Calculations on LuYN2 [P-3m1, No. 164] with DFT (PBEsol) yield an average volume per atom of 13.6 Å³ per atom.
Calculations on PbMoF6 [P312] (+3% uniaxial strain along [0001]) with sX-LDA yield a calculated energy gap of 2.14 eV.
With DFT-LDA, we obtain for Ga2AlAs3 [Cm] a hole effective mass (harmonic mean over directions) of 0.103 m0.
With DFT-LDA, we obtain for Y2Co5As2 [P4/mmm] a ΔHf of -0.41 eV atom⁻¹.
Calculations on Rb2CrCl2Br2 [I4/mmm] with DFT (PBEsol) yield a density of states within about 0.2 eV of the Fermi energy of 0.143 states/eV per atom, a spin polarization P close to the Fermi level of 100 % and a maximum site-projected spin moment of 3.635 Bohr magnetons.
Calculations on GaCr [Fd-3m, No. 227] with WC yield a ΔHf of 0.14 eV atom⁻¹.
With DFT (PBEsol), we obtain for CaZnBiSb [I4/mmm] (-0.5% biaxial strain in the (100) plane) a density of states within about 0.2 eV of the Fermi energy of 0.218 states/eV per atom, a strain energy per atom of 0.182 meV atom⁻¹ and an avg. in-plane stress (+ = tension) of -0.209 GPa.
Calculations on Ga4In2Te5Se [Cm, No. 8] (+1.5% biaxial strain in the (010) plane) with DFT-LDA yield a calculated min. direct gap of 0.755 eV.
Calculations on Pd3WSSe4 [P3m1] with DFT-LDA yield a density of states within about 0.2 eV of the Fermi energy of 0.527 states/eV per atom.
With DFT-LDA, we obtain for AlB2-type CrB2 (-1% uniaxial strain along [0001]) a density of states within about 0.4 eV of the Fermi energy of 0.648 states/eV per atom and a maximum site-projected spin moment of 1.357 Bohr magnetons. As measured, unstrained CrB2 (hexagonal C32 (AlB2-type), P6/mmm) has an ordered moment of 0.5 μB (single crystal, for Cr, neutron scattering).
Calculations on Ru3Pt2Ag [Cm] with SevenNet-0 (machine-learned potential) yield an average volume per atom of 15.3 Å³ per atom.
Calculations on ZnHg2Se3 [P-3m1, No. 164] with DFT-LDA yield a density of states within about 0.2 eV of the Fermi energy of 0.433 states/eV per atom.